| Compound | Symmetry | System | Method | Remark | Result | expt. |
|---|---|---|---|---|---|---|
| CsSnH | Ama2 | +1.5% shear strain between [010] and [100] | LDA | without LO-TO splitting | highest Γ-point phonon frequency 1517 cm^-1 | - |
| monoclinic AlGaSSe2 | Cc | - | r²SCAN | - | direction-averaged optical dielectric constant 4.724; direction-averaged n(0) 2.174 | - |
| tetragonal Zr4CN2 | I-4m2 | - | PBEsol | - | electronic density of states near the Fermi level (within about 0.2 eV) 0.611 states/eV per atom | - |
| trigonal Mo3S5Te | P3m1 | - | vdW-DF3-opt1 | - | electronic density of states near the Fermi level (within about 0.2 eV) 0.381 states/eV per atom | - |
| Heusler Co2MnGa | Fm-3m | -1% biaxial strain in the (111) plane | PBEsol | - | atomic volume 11 Å³/atom | - |
| orthorhombic Ge2N2O | Cmc2_1 | +2% uniaxial strain along [010], other dimensions held | HSE06 | - | calculated band gap Eg 4.4 eV | - |
| orthorhombic Cr3C | Immm | - | PBEsol | - | lowest optical phonon frequency at Γ (imaginary shown as negative) 202.1 cm^-1 | - |
| orthorhombic Hf2ZrAlC4 | Pmmm | - | r²SCAN | - | electronic density of states near the Fermi level (within about 0.2 eV) 0.381 states/eV per atom | - |
| rhombohedral TaV2S6 | R-3 | - | rVV10+SOC | - | total magnetic moment per atom 0.3 μ_B/atom | - |
| triclinic Ru3As7P5 | P1 | - | PBEsol | - | atomic volume 17 Å³/atom | - |
| monoclinic Pb3SnSeS3 | Cm | - | r²SCAN | - | crystallographic density Dx 7.044 g cm⁻³; average nearest-neighbor distance 2.890 Å; lattice constant a 14.07 Å; unit-cell parameter b 4.227 Å; lattice parameter c 7.377 Å; interaxial angle β in the conventional cell 100.4 degrees | - |
| orthorhombic In2Al2NP3 | Pmm2 | +3% uniaxial strain along [010] | r²SCAN | without LO-TO splitting | highest Γ-point phonon frequency 632 cm^-1 | - |
| tetragonal IrRh4Al5 | P4/m | - | PBEsol | - | calculated band gap Eg 0.0 eV | - |
| tetragonal LaAgF4 | P4/mmm | - | PET-MAD-S 1.6 (machine-learned potential) | - | atomic volume 16 Å³/atom | - |
| tetragonal Hf2ZrRh | P4/mmm | +0.8% uniaxial strain along [110] | PBEsol | - | lowest optical phonon frequency at Γ (imaginary shown as negative) 81.80 cm^-1 | - |
| thortveitite-type indium pyrosilicate | - | -1.6% uniaxial strain along [010] | PBEsol | - | static relative permittivity 10 | - |
| rhombohedral germanium monophosphide | R3m | on the lattice of SiP | rev-vdW-DF2 | - | calculated band gap Eg 0.0 eV | unstrained GeP (C2/m): band gap = 0.9 eV |
| trigonal SrPbTeO6 | P312 | +1.5% shear strain between [0001] and [11-20] | HSE06 | - | calculated smallest direct gap 3.446 eV | - |
| monoclinic Ge4Sn2S4TeSe | Cm | - | LDA | doubtful: it includes the strain energy of another functional's geometry | heat of formation -0.3 eV/atom | - |
| trigonal TcNiPdSe6 | P312 | - | MGGAC | doubtful: a missing or small moment may come from starting with too little spin, or none | total magnetic moment per atom 0.0 μ_B/atom | - |
| rhombohedral InCoF6 | R-3 | - | r²SCAN | doubtful: two programs disagree under PBEsol | lattice constant a 5.106 Å | - |
| monoclinic TaPt2S3TeSe2 | Cm | - | HSE06+D3(BJ) | - | calculated band gap Eg 0.0 eV | - |
| trigonal Zr2Mo | P-3m1 | on the lattice of Ta2Mo | HSE06 | - | calculated band gap Eg 0.0 eV | - |
| CsBaBr3 | I4/mcm | - | HISS | without LO-TO splitting | highest Γ-point phonon frequency 145 cm^-1 | - |
| tetragonal NaLiSrSiO4 | I-4 | -1% biaxial strain in the (001) plane | HSE06 | - | calculated band gap Eg 6.5 eV | - |
| zinc(II) selenide | - | +2.25% uniaxial strain along [110], other dimensions held | PBEsol | doubtful | static relative permittivity 11 | unstrained ZnSe (F-43m): static permittivity = 9.2 (300 K) |
| TaW3Mo4 | Pmmm | -0.75% biaxial strain in the (100) plane | rev-vdW-DF2 | - | calculated band gap Eg 0.0 eV | - |
| tetragonal TaNbCo6Al4 | I4/mmm | -2.25% biaxial strain in the (001) plane | HSE06 | - | electronic density of states near the Fermi level (within about 0.4 eV) 0.307 states/eV per atom; energy relative to the unstrained structure 16.99 meV per atom; average in-plane normal stress (+ tensile, − compressive) -10.43 GPa | - |
| tetragonal KCaBN2 | I-4m2 | - | HSE06 | - | calculated smallest direct gap 2.518 eV | - |
| Sc6InN7 | I4/mmm | - | HSE06 | - | atomic volume 11 Å³/atom | - |
| monoclinic Nb2Ti2CN3 | Pm | on the lattice of Nb2W2CN3 | r2SCAN+D3(BJ)-ATM | - | total magnetic moment per atom 0.3 μ_B/atom | - |
| rhombohedral Nb2B | R3m | - | PBEsol | doubtful | intraband plasma frequency ωp (E ∥ c) 1.773 eV; ρ0 × λ (∥ c) 38.51 10⁻¹⁶ Ω m² | - |